{"formula": "MgScAlO4", "sg": "R3m", "case": "-0.8% uniaxial strain along [11-20]", "xc": "SevenNet-l3i5 (machine-learned potential)", "strain energy per atom [meV atom⁻¹]": 0.401, "longitudinal stress in uniaxial tension (+) or compression (−) [GPa]": -1.457}
{"formula": "Zr₂Ni₈AgGa", "sg": "R3m", "case": "(0001) biaxial strain, ε = -2%", "xc": "GGA-PBE", "out-of-plane strain normal to (0001) [%]": 1.697}
{"formula": "CuNi2Sn", "sg": "Fm-3m", "xc": "GGA-PBEsol", "average volume per atom [Å³ per atom]": 12.8, "experiment": "volume = 13.05 Å³/atom (diffraction)"}
{"formula": "TiSn3S8", "sg": "R-3m", "xc": "GGA-PBE", "hole conductivity effective mass (directional harmonic mean) [m_0]": 0.963}